Calculated properties

IrAgCu6 in P4/mmm, neutral Cu-on-Ir antisite, 32-atom cell, from the pure elements | DFT-PBEsol | energy of formation -0.63 eV
(110)-oriented orthorhombic Ru₄Ni surface in Immm, no. 71, 8.6 Å thick film | SOGGA | N(E) within ~0.2 eV of E_F 1.424 states/eV per atom
Cu2InGaSe4 in I-4 | OFR2 | volume per atom 24.3 Å³ per atom
(112̄0)-oriented rhombohedral Mg₄Ag₃Sn surface in R3̄m, no. 166, 11.8 Å thick film | HSEsol (remark: doubtful: it includes the strain energy of another functional's geometry) | surface energy γ 0.80 J m-2
(010)-oriented orthorhombic K₂VCl₃F surface in Immm, no. 71, 9.8 Å thick film | DFT-HSE06 (remark: not the ground state) | magnetic moment 0.43 μB per atom
tetragonal Co₈NiB₂Si₄ in I4̄2m, no. 121, V_B (q = 0), 30 atoms per supercell | DFT-PBEsol | N(E) within ~0.4 eV of E_F 0.943 states/eV per atom
monoclinic B₂Al₈P₂Sb₇As in Pm, no. 6 | DFT-r2SCAN | average distance between each Sb atom and its closest neighbour 2.471 Å | average distance between each As atom and its closest neighbour 2.444 Å
(010)-oriented monoclinic AuZn₅ surface in P2₁/m, no. 11, 12.0 Å thick film | DFT-r2SCAN | mean nearest-neighbour distance 2.590 Å | slab thickness between the outermost nuclei 10.58 Å | min. internuclear distance 2.541 Å
ZrNiGa in P-62m, (10-10) surface, 17.7 Å film | DFT-HSE06 | WF 3.83 eV
copper, Co_Cu, Co doping level: 12.5% | TM | N(E) within ~0.4 eV of E_F 0.456 states/eV per atom | spin polarization around the Fermi energy -31.21 % | total magnetic moment per cell 1.5 Bohr magnetons | maximum site-projected spin moment 1.589 Bohr magnetons
LaLu5N6 in C2/m | PET-MAD-S 1.6 (machine-learned potential) | formation energy from the elements -1.99 eV/atom
orthorhombic Li₂Ba₂BiSb in Imma, no. 74 | DFT-PBEsol | enthalpy of mixing ΔH_mix from the P4/nmm end members LiBaBi and LiBaSb 1.244 meV per atom
(010)-oriented monoclinic Cd₃SSe₂ surface in Cc, no. 9, 6.4 Å thick film | DFT-HSE06 | conduction band minimum below the vacuum level 3.81 eV
GaAl2N3 in P31m, neutral N vacancy (next to 4 Al), 36-atom cell | DFT-PBEsol | computed widest DOS gap near the Fermi level E_F 2.644 eV | computed HOMO-LUMO energy gap ΔE_HL 0.000 eV [expt.: GaAl2N3 (alloy, P63mc): band gap 4.87 eV (film, optical transmittance and reflectance)]
rhombohedral Sb₁₂P₂Se₁₄Te₇ in R3, no. 146, two solute atoms far from each other | r²SCAN+D3(BJ) | lattice constant a 10.77 Å | unit-cell parameter c 29.81 Å | shortest P–P distance 5.465 Å
Zr3O in P6322, Ni substituting for Zr, 1 in 18 | r²SCAN-L (remark: doubtful: it includes the strain energy of another functional's geometry) | energy of substitution 1.35 eV
trigonal IrRhNiAl₃ in P3m1, no. 156, Hg_Al (next to 3 Ir, 2 Ni and 3 Rh), 1 out of 18 | mBEEF | N(E) within ~0.4 eV of E_F 0.488 states/eV per atom
monoclinic lanthanum sesquiselenide in P2₁/m, no. 11, V_Se (q = 0) (6-fold site), 30 atoms per supercell | DFT (LDA) | computed HOMO-LUMO energy gap ΔE_HL 0.000 eV
trigonal InAl₃P₂Sb₂ in P3m1, no. 156, V_Al (q = 0) (next to 4 Sb), 32 atoms per supercell | DFT-PBEsol (remark: doubtful: the moment doesn't fit the electron count, so bands are partly filled on this k-mesh) | total magnetic moment per cell 0.597 Bohr magnetons | maximum site-projected spin moment 0.042 Bohr magnetons
Sr3Ga3Ge2TaO14 in P321, Pb substituting for Ga, 1 in 6 | r²SCAN+rVV10 | energy of substitution 4.15 eV
(110)-oriented monoclinic Rb₂TcCl₂I₄ surface in C2/m, no. 12, 6.1 Å thick film | DFT-r2SCAN | N(E) within ~0.2 eV of E_F 1.585 states/eV per atom
trigonal La₂Pd₆Zn in P3̄m1, no. 164 | PET-OMAD-S (machine-learned potential) | volume per atom 18.6 Å³ per atom
CdZn3Se2Te2 in R3m, (11-20) surface, 8.4 Å film | DFT-PBEsol | surface energy γ 0.31 J m-2
orthorhombic MgCdSSe in Pmc2₁, no. 26, P_S, 1 out of 8 | r²SCAN+D3(BJ) | total magnetic moment per cell 1 Bohr magnetons | maximum site-projected spin moment 0.451 Bohr magnetons
(101̄0)-oriented trigonal PtCu₂ surface in P3̄m1, no. 164, 4.6 Å thick film | DFT-HSE06 (remark: doubtful) | WF 5.04 eV
tetragonal In₂Al₂PAs₃ in P4̄m2, no. 115 | DFT-HSE06 | computed energy band gap 1.67 eV
tetragonal MgLaSn in P4/nmm, no. 129 | DFT-HSE06 (remark: doubtful: it includes the strain energy of another functional's geometry) | formation energy from the elements -0.69 eV/atom
tetragonal Rh₃NiAl₂ in P4/mmm, no. 123 | SevenNet-0 (machine-learned potential) | volume per atom 13.4 Å³ per atom
(110)-oriented cubic TiAuAl surface in F4̄3m, no. 216, 8.5 Å thick film | PET-OMAD-S (machine-learned potential) | surface energy γ 1.86 J m-2
tetragonal LaYInGa in P4mm, no. 99 | BLYP (remark: doubtful: it includes the strain energy of another functional's geometry) | formation energy from the elements -0.49 eV/atom
(100)-oriented monoclinic MgCu₅ surface in C2/m, no. 12, 11.6 Å thick film | r²SCAN+D3(BJ)-ATM | N(E) within ~0.2 eV of E_F 0.344 states/eV per atom
hexagonal Co₄PdNi in P6̄m2, no. 187 | DFT-PBEsol | volume per atom 11.3 Å³ per atom